DFT results

With HSE06, we obtain for chromatite (calcium chromate) a calculated band gap of 3.69 eV. Calculations on CrVO4-type aluminum phosphate with r2SCAN+rVV10 yield a ΔE_f of -2.86 eV per atom. Experimentally, AlPO4 (phase not stated) has a formation enthalpy of -1733.8 kJ/mol, or -2.9949 eV/atom (single crystal, 298 K). With r2SCAN, we obtain for orthorhombic LaMgSi in No. 62 a magnetic moment of 0.00 Bohr magnetons per atom. Calculations on orthorhombic Ca3AlSb3 in No. 62 with r2SCAN+rVV10 yield a G-modulus of 28 GPa and a Young's modulus of 68 GPa. Measurements on it find a shear modulus of 24.6 GPa (polycrystal, 300 K, ultrasonic sound velocities). With r2SCAN, we obtain for orthorhombic Co7Ni5 in No. 25 a magnetic moment of 1.36 Bohr magnetons per atom. With r2SCAN, we obtain for orthorhombic HoThNi2 in No. 38 a ΔE_f of -0.43 eV per atom. With r2SCAN, we obtain for monoclinic Ca2W2N5 in No. 12 a bulk modulus B of 133 GPa. With PBEsol, we obtain for interstitial F in Zr2InN in P63/mmc a binding energy of an extra fluorine atom to the host lattice of 2.29 eV, a relaxation volume Ω_rel of an interstitial fluorine atom of 8.7 Å3 and a Δμ_tot of the cell upon incorporation of a single F atom of 0.00 Bohr magnetons. With r2SCAN+rVV10, we obtain for a (221)-oriented surface of cubic MgRh2Sb in No. 225 a work function φ of 4.08 eV. Calculations on tetragonal SrPtGe3 in No. 107 with r2SCAN yield a mass density of 8.06 g/cm³, a formation energy ΔE_cp relative to the most competing phases of -26 meV atom⁻¹, an energy of cohesion of 4.47 eV per atom and a density of states at the Fermi level of 0.30 per eV per atom. With HSE06, we obtain for cubic ordered In1.5Ga0.5O3 in No. 206 a ΔE_f of -1.67 eV per atom. Calculations on monoclinic AgTa2Te4 in No. 6 with HSE06 yield a mass density of 8.94 g/cm³ and a formation energy ΔE_cp relative to the most competing phases of 18 meV atom⁻¹. Calculations on a (001)-oriented surface of monoclinic TaVC in No. 11 with r2SCAN yield an E_surf of 2.83 J m⁻². With r2SCAN+rVV10, we obtain for tetragonal LaAgBi2 in No. 129 a mass density of 9.83 g/cm³, a formation energy ΔE_cp relative to the most competing phases of -33 meV atom⁻¹, an energy of cohesion of 3.82 eV per atom and a density of states at the Fermi level of 0.31 per eV per atom. With r2SCAN, we obtain for triclinic Sc7TaMo12O48 in No. 1 (remark: the magnetic order is undecided) a magnetic moment of 0.03 Bohr magnetons per atom. With r2SCAN+rVV10, we obtain for a (100)-oriented surface of triclinic W11MoO36 in No. 1 (against: TiO2) a depth of the valence band maximum below the vacuum level in semilocal DFT of 9.83 eV and a depth of the conduction band minimum below the vacuum level in semilocal DFT of 7.52 eV. Calculations on orthorhombic Ti3GaN in No. 63 with r2SCAN yield a mass density of 5.58 g/cm³, a formation energy ΔE_cp relative to the most competing phases of -64 meV atom⁻¹, an energy of cohesion of 5.51 eV per atom and a density of states at the Fermi level of 0.56 per eV per atom. Calculations on monoclinic BiSc3S6 in No. 11 with r2SCAN yield a calculated band gap of 1.84 eV. Calculations on FeCo8 in I4/mmm with r2SCAN yield a magnetic moment of 1.94 Bohr magnetons per atom. Calculations on rhombohedral Fe2Co2Ga in No. 166 with r2SCAN yield a highest magnetic moment on any atom of 2.87 Bohr magnetons, a saturation magnetisation μ_0M_s of 1.74 T, a magnitude of the spin polarisation P at the Fermi energy of 39 % and an energy advantage of parallel spin alignment over the best alternative arrangement of 155 meV per magnetic atom. With r2SCAN+rVV10, we obtain for orthorhombic PrNiIn4 in No. 63 a mass density of 8.20 g/cm³, a formation energy ΔE_cp relative to the most competing phases of -6 meV atom⁻¹ and a density of states at the Fermi level of 0.36 per eV per atom. With HSE06, we obtain for Li8SnO6 in R-3 a calculated E_g (direct) of 6.03 eV, a calculated band gap in the presence of spin-orbit coupling of 5.99 eV, a mass density of 3.46 g/cm³ and a formation energy ΔE_cp relative to the most competing phases of -18 meV atom⁻¹. Calculations on monoclinic Ba2Zn(PO4)2 in No. 14 with r2SCAN yield a G-modulus of 22 GPa and a Young's modulus of 59 GPa. Calculations on rhombohedral ZnIn2SnO6 in No. 146 with an optimally tuned hybrid (PBE-based, with a spin-orbit correction) yield a calculated energy difference ΔE_g between the smallest direct and fundamental band gaps using the optimally tuned (OT) hybrid of 0.03 eV. Calculations on monoclinic Mg4Zr in No. 12 with r2SCAN yield a bulk modulus B of 49 GPa. With RPBE, we obtain for the (10-10) surface of Zr5GeSb3 in P63/mcm an adsorption energy of atomic hydrogen at the GGA-RPBE level of -0.89 eV. With r2SCAN+rVV10, we obtain for orthorhombic C4H6O2N4 in No. 63 a bulk modulus B of 21 GPa. With r2SCAN+rVV10, we obtain for rhombohedral Sr2NiZn in No. 160 a magnetic moment of 0.00 Bohr magnetons per atom. Calculations on a (0001)-oriented surface of rhombohedral KMg2Cd2As3 in No. 166 with r2SCAN yield an E_surf of 0.42 J m⁻². Calculations on tetragonal ThMg2Si2 in No. 123 with r2SCAN yield a magnetic moment of 0.00 Bohr magnetons per atom. With r2SCAN, we obtain for a (0001)-oriented surface of rhombohedral Y18Cu6TiSi5S42 in No. 146 (remark: may be polar) an E_surf of 0.86 J m⁻². Calculations on a (010)-oriented surface of orthorhombic LaPd3Pt2 in No. 65 with LDA yield a work function φ of 3.35 eV.